Q: What does HSE give for Ta3CN2 (Amm2)?
A: The density of states N(E) averaged over approximately EF ± 0.2 eV is 0.167 states/eV per atom.

Q: What does GGA-PBEsol give for cubic SnZrRa2O6 (No. 225)?
A: The calculated E_gap is 3.84 eV.

Q: What does MACE-MPA-0 (machine-learned potential) give for tetragonal CdRb2O2 (No. 139) (remark: without LO-TO splitting)?
A: The highest-frequency Γ mode without LO–TO splitting is 614 cm-1.

Q: What does PET-MAD-S 1.6 (machine-learned potential) give for trigonal Al2In2PAs3 (No. 156) (-1.2% biaxial strain in the (10-10) plane)?
A: The lowest zone-center optical phonon frequency (negative if imaginary) is 41.82 cm-1.

Q: What does AM05 give for tetragonal Ca3BN3 (No. 123)?
A: The average volume per atom is 14.4 Å³ per atom.
Experiment gives it a volume of 14.78 Å³/atom (diffraction).

Task: estimate the PBEsol+DMFT result for tetragonal AlNi2Pd (No. 123) (-1.5% uniaxial strain along [001]).
Answer: maximum long-time d-shell magnetic moment in the paramagnetic phase 0.225 Bohr magnetons, largest instantaneous d-electron local moment 1.006 Bohr magnetons and quasiparticle mass enhancement 1/Z 1.836

Q: What does HISS give for tetragonal In2MgSe4 (No. 121) (+1.6% biaxial strain in the (110) plane)?
A: The calculated direct band gap is 2.332 eV, the E_strain is 3.218 meV per atom and the mean in-plane stress (negative in compression) is 1.111 GPa.

Q: What does LDA give for rhombohedral AlIn4N2As3 (No. 160)?
A: The average volume per atom is 21.1 Å³ per atom.

Task: estimate the r²SCAN result for orthorhombic In3TlFr2Cl6 (No. 38).
Answer: harmonic mean of the directional hole effective masses 0.758 m0

Task: estimate the GGA-PBEsol result for Ba2Rh (Fm-3m).
Answer: density of states N(E) averaged over approximately EF ± 0.2 eV 0.796 states/eV per atom and avg. Fermi velocity vF 4.032 10⁵ m/s

Task: estimate the GGA-PBEsol result for tetragonal Ni3Fe2 (No. 139).
Answer: average volume per atom 10.7 Å³ per atom

Q: What does SevenNet-0 (machine-learned potential) give for W2TaMo3 (P2/m)?
A: The average volume per atom is 16.4 Å³ per atom.

Task: estimate the r²SCAN result for rhombohedral Al2In3AsSb4 (No. 160) (-1.5% biaxial strain in the (0001) plane).
Answer: cell length a 4.400 angstrom, cell parameter along the c axis 55.10 angstrom, density 5.179 g/cm^3, mean nearest-neighbour distance 2.668 angstrom, shortest In–neighbor distance in the first coordination shell 2.678 angstrom and d_max from In to its first coordination shell 2.827 angstrom

Q: What does r²SCAN give for cubic Mg4SSe3 (No. 221) (-0.5% uniaxial strain along [001])?
A: The E_strain is 0.191 meV per atom and the tension-positive uniaxial stress is -0.583 GPa.

Q: What does mBJ give for cubic AlCoMn2 (No. 216) (-1% uniaxial strain along [001])?
A: The magnetic moment per atom is 1.97 μ_B/atom.
In experiments on unstrained AlCoMn2 (inverse Heusler, F-43m), the saturation moment per atom is 0.5 μB.

Task: estimate the r²SCAN result for monoclinic ZnCu2GeSeS2Te (No. 8) (remark: doubtful: the gap is so narrow that the bands may be inverted).
Answer: harmonic mean of the directional hole effective masses 0.192 m0

Task: estimate the r²SCAN result for NbAu2 (I4/mmm).
Answer: density of states N(E) averaged over approximately EF ± 0.2 eV 0.581 states/eV per atom and avg. Fermi velocity vF 7.179 10⁵ m/s

Task: estimate the GGA-PBEsol result for rhombohedral Pb2TlKCl6 (No. 146).
Answer: average volume per atom 32.6 Å³ per atom

Task: estimate the HSE result for cubic In3CoBa (No. 221).
Answer: formation energy -0.16 eV atom⁻¹

Task: estimate the GGA-PBEsol result for tetragonal TaSbO5 (No. 129).
Answer: bulk modulus 131 GPa

Task: estimate the r2SCAN+D3(BJ) result for trigonal K4SeSO6 (No. 156) (-3% biaxial strain in the (0001) plane) (remark: without LO-TO splitting).
Answer: highest-frequency Γ mode without LO–TO splitting 982 cm-1

Task: estimate the HSE result for orthorhombic V3ZrC2N2 (No. 47) (remark: doubtful: it includes the strain energy of another functional's geometry).
Answer: formation energy -0.87 eV atom⁻¹

Q: What does HSE give for triclinic RuW2Ta2 (No. 2)?
A: The density of states N(E) averaged over approximately EF ± 0.4 eV is 0.564 states/eV per atom.

Q: What does GGA-PBEsol give for monoclinic Zr3Hf3As3P2N (No. 8)?
A: The bulk modulus is 151 GPa.